Computed values

monoclinic C₂H₆N₄O₂ (P2₁/c)
functional: MACE-MPA-0+D3(BJ) (machine-learned potential)
remark: doubtful: it relaxed to a cell whose proportions differ from the given one's by over 8%
volume: 8.6 A^3/atom
observed: volume 8.57 Å³/atom (296 K, diffraction)

rhombohedral InGa₄NAs₄ (R3m)
functional: HSE06
volume: 21.3 A^3/atom

orthorhombic PdCo₂B (Cmcm)
functional: PBEsol
total magnetic moment per atom: 0.57 μB/atom

rhombohedral HgZnO₂ (R-3m), ε_biax = -1.6% in the (10-10) plane
functional: PBEsol
remark: doubtful: a label or description may not fit the structure that was computed
CBM effective mass: 0.42 m_0

orthorhombic Sc₂Al₃P₃S₃ (Pmm2)
functional: HSE06
computed Eg: 2.72 eV

Y5ScGa2O2 (Amm2), +1.5% shear strain between [010] and [100]
functional: r2SCAN
computed Eg: 0.00 eV

monoclinic benzene (C₆H₆) (P2₁/c), ε_biax = -1.5% in the (001) plane
functional: r2SCAN+D3(BJ)
CBM effective mass: 1.43 m_0

monoclinic C₄H₆N₁₀ (P2₁/c)
functional: r2SCAN
computed smallest direct gap: 1.631 eV